First-principles data

Calculations on CuHgTeI (Pna21) with an optimally tuned hybrid (PBE-based, with a spin-orbit correction) yield a calculated smallest vertical gap minus fundamental gap at the optimally tuned hybrid level of 0.00 eV.

Calculations on Fe2HgSc6 (Immm, orthorhombic) with DFT (r2SCAN) (remark: with spin-orbit coupling) yield an E_compound − E_competing phases of 62 meV per atom.

With DFT (r2SCAN), we obtain for Hf5C4O (C2/m) an atomic volume of 12 Å³ per atom.

With DFT (r2SCAN), we obtain for Te6Zr5 (P-3m1, trigonal) a median-to-maximum ratio of the plasma frequencies along the three principal axes of 0.62, a planar-surface α_s of 54 %, a visible light transmission (VLT) at 200 nm film thickness of 0.00 %, a Q_LSP (−ε′/ε″) at 555 nm of 0.00, a reflectance at 555 nm of 42 % and a reflectance difference between polarizations at 555 nm of 5 points.

With DFT (r2SCAN), we obtain for the (010) surface of ZnInAsSe (Pmn21) an E_surf of 0.4 J/m2.

Calculations on CaCu4Ga (P-6m2, hexagonal) with DFT (r2SCAN) yield a density of 6.59 g cm⁻³, an E_compound − E_competing phases of -1 meV per atom, an E_coh of 3.63 eV atom⁻¹ and a density of states at the Fermi energy of 0.34 per eV per atom.

Calculations on the (001) surface of C2NZr6 (C2/m, monoclinic) with DFT (r2SCAN) yield an E_surf of 1.7 J/m2.

With r²SCAN+rVV10, we obtain for CuGaSSe (Cc, monoclinic) an atomic volume of 20 Å³ per atom.

With DFT (r2SCAN), we obtain for AgAsPd5 (P4/mmm, tetragonal) a magnetization M of 0.0 μB/atom.

With DFT (r2SCAN), we obtain for AlGe3S21Y9 (R3, rhombohedral) a static dielectric constant ε_0 of 15.

With B3LYP, we obtain for CuAu-type In0.5Ga0.5As a calculated band-gap energy of 0.4 eV. In experiments on In0.5Ga0.5As (alloy), the band gap is 0.8 eV (polycrystal, 100 K, direct, n = 5e16 to 2.5e18 cm-3, photoconductivity).

With Meep, on r²SCAN with the gap of HSE06, we obtain for LiBC (P63/mmc) a wire-grid polarizer extinction ratio at 248 nm of 20.2 dB and a transmission of the wire grid at 248 nm of 46 %.

Calculations on Bi3InS6 (P2_1/m, monoclinic) with hybrid DFT (HSE06) yield a calculated smallest valence-to-conduction band separation at the same k-point of 1.87 eV.

With DFT (r2SCAN), we obtain for Sc2AsS (R-3m) a bulk modulus B_0 of 96 GPa.

Calculations on the (10-17) surface of Ti3Ru4Si (R-3m) with DFT (r2SCAN) yield a WF of 3.5 eV.

With DFT (r2SCAN), we obtain for In3AsS2 (Immm) an atomic volume of 22 Å³ per atom.

With r²SCAN+rVV10, we obtain for the (110) surface of Li4Ba3As4 (Immm) (remark: may be polar) an E_surf of 0.9 J/m2.

With DFT (r2SCAN), we obtain for YFeSbO6 (C2) a bulk modulus B_0 of 152 GPa.

Calculations on CoNbSi (Pnma, orthorhombic) with DFT (r2SCAN) yield a phonon-limited resistivity along the most conductive direction at 300 K of 36.02 μΩ-cm.

With phonons at Γ and the response to a field (r²SCAN), we obtain for Al2BeS4 (I-42m, tetragonal) a low-frequency dielectric constant used as input to AMSET of 7.3 and an effective POP energy of 57 meV.

Calculations on Ag2Cl6Mo (R-3, rhombohedral) with hybrid DFT (HSE06) yield a calculated band-gap energy of 0.8 eV.

With r²SCAN+rVV10, we obtain for the (100) surface of Cl5Pa (C2/c, monoclinic) an E_surf of 0.1 J/m2.

With r²SCAN's bands fitted to HSE06's (with spin-orbit coupling), we obtain for Ge3Mg2O8 (C2/m, monoclinic) a HSE06+SOC band gap of the bands used of 5.32 eV.

Calculations on La4O19Re6 (I23, cubic) with r²SCAN+DMFT at 600 K yield a sensitivity of the electrical resistivity to a factor-of-ten decrease in the assumed scattering rate of 77 %.

Calculations on HfMoO4 (P2/c, monoclinic) with DFT (r2SCAN) (remark: without LO-TO splitting) yield a highest Γ-point phonon frequency of 783 cm⁻¹.

Calculations on KSn (I41/acd) (temperature: 600, carriers: holes, doping: 19) with DFT (r2SCAN) yield a longitudinal modulus M passed to AMSET of 27 GPa.

With hybrid DFT (HSE06), we obtain for Cr4GeS8 (F-43m, cubic) a calculated smallest valence-to-conduction band separation at the same k-point of 0.86 eV.

Calculations on S2Sc3Se (Immm, orthorhombic) (compare: mixture) with RPBE yield a V_RPBE of 19.26 Å³ per atom and a formation energy computed using the RPBE functional of -1.661 eV atom⁻¹.

With DFT (r2SCAN), we obtain for Sn5Yb3 (Cmcm, orthorhombic) an atomic volume of 26 Å³ per atom. Experimentally, Sn5Yb3 (Cmcm) has a volume of 26.99 Å³/atom (293 K, diffraction).

Calculations on CuGa3Li4 (R3m, rhombohedral) with DFT (r2SCAN) yield a magnetization M of 0.0 μB/atom.

With r²SCAN+rVV10, we obtain for In3AlP4 (I-42m) a calculated Kane parameter E_p for the transition across the lowest direct bandgap of 8.87 eV.

With DFT (r2SCAN), we obtain for Au5K (P6/mmm, hexagonal) (element: Au) a ¹⁹⁷Au QS of 3.12 mm/s.